At the HSE06 level, Fe3CoMn2 (P4/mmm, no. 123) (remark: doubtful: the cell isn't fully relaxed) shows an atomic volume of 14 Å3/atom.

According to r²SCAN, YGaN2 (I-42d) has an atomic volume of 13 Å3/atom.

According to MACE-MPA-0 (machine-learned potential), Sr2CdCu (R3m, no. 160) has an atomic volume of 37 Å3/atom.

At the r²SCAN level, Cu2ZnSiS2Se2 (Fmm2) shows an atomic volume of 19 Å3/atom.

According to HSE06, HfTa2WO10 (P4mm, no. 99) has an atomic volume of 14 Å3/atom.

At the PET-OMat-S (machine-learned potential) level, In2AlP2As (P3m1) (+0.5% biaxial strain in the (0001) plane) shows an atomic volume of 26 Å3/atom.

According to r²SCAN, MgHgZn2S4 (P-4m2) has an atomic volume of 22 Å3/atom.

At the LDA level, Rb3BiSe4 (I-43m, no. 217) shows an atomic volume of 32 Å3/atom.

At the r²SCAN level, Sc2Pt2BiSb (P-4m2, no. 115) shows an atomic volume of 22 Å3/atom.

At the PBEsol level, PbS2 (I4/mcm, no. 140) shows an atomic volume of 23 Å3/atom.

At the PET-OMat-S (machine-learned potential) level, ordered NaIn0.5Ga0.5H2 (Amm2, no. 38) (ε_[001] = +2.4%, uniaxial) shows an atomic volume of 17 Å3/atom.

At the HSE06 level, LaZrAs2 (R-3m, no. 166) shows an atomic volume of 24 Å3/atom.

According to LAK, Ru4Al3Ge (Pmmm, no. 47) has an atomic volume of 14 Å3/atom.

At the SevenNet-0 (machine-learned potential) level, L21 Co2FeAl shows an atomic volume of 12 Å3/atom.

According to MACE-MPA-0 (machine-learned potential), Y3Ag4InTe8 (C2/m, no. 12) (remark: doubtful) has an atomic volume of 38 Å3/atom.

According to PBEsol, Cr2AlB (P6_3/mmc, no. 194) has an atomic volume of 11 Å3/atom.

According to r²SCAN, Al5AsSb4 (R3m) (at 2 GPa) has an atomic volume of 27 Å3/atom.

Experimentally, CaNiGa2 (Cmcm) has a volume of 18.29 Å³/atom (293 K, diffraction). At the SevenNet-0 (machine-learned potential) level, CaNiGa2 (Cmcm, no. 63) shows an atomic volume of 18 Å3/atom.

Measurements on Pt2Si (I4/mmm) find a volume of 15.49 Å³/atom (diffraction). At the HISS level, Pt2Si (P-62m, no. 189) shows an atomic volume of 14 Å3/atom.

At the PBEsol level, Ba3Mg3AsP2H3 (R3, no. 146) shows an atomic volume of 21 Å3/atom.

According to LDA, ordered W0.5Mo0.5Rh (I4/mmm, no. 139) has an atomic volume of 14 Å3/atom.

At the PET-OMAD-S (machine-learned potential) level, SnSi4Ge2C (Pm) shows an atomic volume of 19 Å3/atom.

As measured, Hf3N4 (I-43d) has a volume of 10.75 Å³/atom (diffraction). At the MS1 level, cubic Hf3N4 (I-43d) shows an atomic volume of 11 Å3/atom.

At the PBEsol level, Pb3Ge5 (R3m, no. 160) shows an atomic volume of 28 Å3/atom.